Computed values

| crystal | space group | experiment | theory | remark | result |
|---|---|---|---|---|---|
| B2 ZrRu | Pm-3m | formation enthalpy -137 kJ/mol, or -0.712 eV/atom (calorimetry) | HSE06+D3 | - | energy of formation -0.9 eV/atom |
| AlVTe2O8 | P2_1/c | a = 7.935 Å (298 K, X-ray diffraction, on the paper's own axes) | rVV10 | - | lattice constant a 7.977 Å; lattice constant b 4.859 Å; lattice constant c 17.777 Å; cell angle β 113.28 degrees |
| rock-salt RbCl | Fm-3m | a = 6.581 Å (298 K) | rVV10 | - | lattice constant a 6.549 Å |
| 3C-SiC | F-43m | highest zone-centre phonon 797.5 cm⁻¹ (3C (zinc blende), 292 K, FTIR reflectance) | revPBE+D3 | without LO-TO splitting | top optical phonon 807 cm-1 |
| baryte (BaSO4) | - | shear modulus 22.8 GPa (295 K, Voigt-Reuss-Hill average of measured elastic constants), Young's modulus 57.8 GPa (barite, polycrystal, natural massive barite), Poisson's ratio 0.32 (barite, isotropic polycrystalline average) | r²SCAN0 | - | isotropic shear modulus 21.2 GPa; isotropic Young's modulus 56.8 GPa; isotropic Poisson's ratio 0.342; elastic constant C11 99.7 GPa; elastic constant C12 53.2 GPa; elastic constant C13 35.8 GPa |
| triclinic CuWO4 | P-1 | - | DFT-PBE | - | isotropic shear modulus 41.3 GPa; isotropic Young's modulus 105 GPa; isotropic Poisson's ratio 0.269; elastic constant C11 140 GPa; elastic constant C12 86.9 GPa; elastic constant C13 81.0 GPa |
| rock-salt YbSe | Fm-3m | volume 22.67 Å³/atom (diffraction) | HSE06+D3 | - | volume 25 Å³/atom |
| alpha-Sm | R-3m | a = 3.629, c = 26.2 Å (rhombohedral) | r²SCAN0 | - | lattice constant a 3.729 Å; lattice constant c 26.845 Å |